Simulation summary

At the PBEsol level, orthorhombic BeHgMgS₃ (Imm2, no. 44) ((001) biaxial strain, ε_∥ = -4.5%, ε_⊥ = 0) shows a theoretical band gap of 1.68 eV.

According to HSE06, orthorhombic AuSi (Pnma, no. 62) has a lowest zone-centre optic mode frequency (negative when imaginary) of 39.48 cm-1.

According to r2SCAN, La2Cu (I4/mcm) has a cell volume per atom of 28.8 Å^3/atom.

According to r2SCAN, tetragonal CaIr₂SiSn (I4mm, no. 107) has a lowest zone-centre optic mode frequency (negative when imaginary) of 116.9 cm-1.

According to HISS+SOC, tetragonal AlPd₂Ta (P4/mmm, no. 123) (biaxially strained by +2% in the (001) plane) (remark: without LO-TO splitting) has a highest optical phonon frequency at Γ of 282 cm-1.

At the PBEsol level, SrMg2As2 (P-3m1) shows a cell volume per atom of 24.6 Å^3/atom.

At the HISS level, rhombohedral PtRh (R3̄m, no. 166) shows a density of states N(E) averaged over approximately E_F ± 0.2 eV of 1.044 states/eV per atom and an average electron speed at the Fermi level of 5.901 10⁵ m/s.

According to PBEsol, rhombohedral RhLa₂Te (R3̄m, no. 166) has a cell volume per atom of 29.0 Å^3/atom.

According to PET-OMat-S (machine-learned potential), orthorhombic Bi₃Al₂In (Imm2, no. 44) has a cell volume per atom of 35.7 Å^3/atom.

According to mBEEF, orthorhombic Al₂GaScN₄ (Pmm2, no. 25) (biaxially strained by +1% in the (001) plane) has a cell volume per atom of 11.7 Å^3/atom.

At the MS1 level, monoclinic Sn₂TiSe₆ (C2/m, no. 12) (biaxially strained by -1% in the (001) plane) (remark: doubtful: so small a gap may close between the k-points) shows a theoretical band gap of 0.02 eV.

At the LDA level, cubic GaAuScLi (F4̄3m, no. 216) shows a formation energy of -0.74 eV per atom.

According to r2SCAN, V4NiPd (Cmmm) (-1.5% biaxial strain in the (001) plane) has a density of states N(E) averaged over approximately E_F ± 0.2 eV of 0.971 states/eV per atom, an energy relative to the unstrained structure of 2.954 meV atom⁻¹ and an average in-plane stress (tensile positive) of -2.261 GPa.

At the SevenNet-l3i5 (machine-learned potential) level, tetragonal CuAu₄Ni (P4/mmm, no. 123) shows an incompressibility of 113 GPa.

At the PBEsol level, monoclinic Lu₁₀PN (P2/m, no. 10) shows a calculated density of 10.09 g/cc, a mean distance to the closest neighbouring atom of 2.884 Å, a unit-cell edge length a of 6.065 Å, a b-axis lattice constant of 3.441 Å, a length of lattice vector c of 14.31 Å and a conventional unit cell angle β of 98.42 degrees.

According to PET-OMat-S (machine-learned potential), NbAuAl2 (P4/mmm) (-2% biaxial strain in the (100) plane) has a cell volume per atom of 16.1 Å^3/atom.

At the PET-OMat-S (machine-learned potential) level, orthorhombic Ag₂SrGeS₄ (I222, no. 23) shows a lowest zone-centre optic mode frequency (negative when imaginary) of 51.05 cm-1, a direction-averaged lattice contribution to the thermal conductivity at 300 K of 0.538 W/(m K) and an average lattice thermal conductivity of the isotopically pure crystal at 300 K of 0.540 W/(m K).

According to r2SCAN, AcZn2VN4 (I-42m) (-2% uniaxial strain along [001]) has a unit-cell edge length a of 5.402 Å, a length of lattice vector c of 7.202 Å, a calculated density of 7.345 g/cc, a mean distance to the closest neighbouring atom of 1.982 Å, a shortest center-to-vertex distance in the Zn coordination polyhedron of 2.090 Å and a d_max from Zn to its first coordination shell of 2.090 Å.

At the r2SCAN+D3(BJ) level, Mo4Se5STe2 (P1) shows a lowest zone-centre optic mode frequency (negative when imaginary) of 94.96 cm-1.

According to r2SCAN, rhombohedral HgCd₃S₂Se₂ (R3m, no. 160) (biaxially strained by +1% in the (101̄0) plane) (remark: without LO-TO splitting) has a highest optical phonon frequency at Γ of 280 cm-1.

At the r2SCAN level, LaPdGaN (P4/nmm) shows a formation energy of -1.07 eV per atom.

At the PET-MAD-S 1.6 (machine-learned potential) level, In3GaTeS3 (Pm) (+1.5% biaxial strain in the (001) plane) shows an energy relative to the unstrained structure of 1.707 meV atom⁻¹ and an average in-plane stress (tensile positive) of 0.671 GPa.

At the LDA level, hexagonal SiC (P6̄m2, no. 187) (uniaxial strain ε = -1% along [112̄0]) shows a cell volume per atom of 13.1 Å^3/atom. As measured, unstrained SiC (R3m) has a volume of 10.36 Å³/atom (diffraction).

According to SevenNet-l3i5 (machine-learned potential), monoclinic InAlPSb (Cm, no. 8) has a polycrystalline longitudinal elastic wave velocity v_l of 4.475 km/s, a speed of sound (shear waves, polycrystal) of 2.388 km/s and a Debye temperature Θ_D from the average sound velocity of 261.8 K.

According to LDA, monoclinic SiAs (C2/m) (at 3 GPa) has a theoretical band gap of 0.27 eV. Experiment gives SiAs (C2/m) at ambient pressure a band gap of 1.45 eV (powder, diffuse reflectance).

According to HSE06, MgSnS2 (R-3m) (at 2 GPa) has a theoretical E_g (direct) of 0.921 eV.

According to PBEsol, Cd4SeTe3 (Pmm2) has a formation energy of -0.42 eV per atom.

According to PBEsol, hexagonal CaCN₂ (P6₃/mmc, no. 194) (remark: without LO-TO splitting) has a highest optical phonon frequency at Γ of 2197 cm-1. In experiments on CaCN2 (R-3m), the highest zone-centre phonon is 2031 cm⁻¹ (powder, IR absorption).

At the WC level, tetragonal Mg₂BaSb₂ (I4/mmm, no. 139) shows a theoretical band gap of 0.41 eV.

According to HSE06, monoclinic ZnLi₂BrCl₃ (Cm, no. 8) (remark: doubtful: it includes the strain energy of another functional's geometry) has an alloy formation enthalpy from the P4̄2m parent compounds Li₂ZnBr₄ and Li₂ZnCl₄ of 1.4 meV atom⁻¹.

According to HSE06, tetragonal ZnMgTe₂ (I4̄2d, no. 122) (biaxially strained by +0.5% in the (110) plane) has a theoretical E_g (direct) of 2.642 eV, an energy relative to the unstrained structure of 0.359 meV atom⁻¹ and an average in-plane stress (tensile positive) of 0.366 GPa.

According to HSE06, wurtzite-stannite CdCu₂SiSe₄ (uniaxial strain ε = +1% along [010]) has a theoretical band gap of 1.59 eV.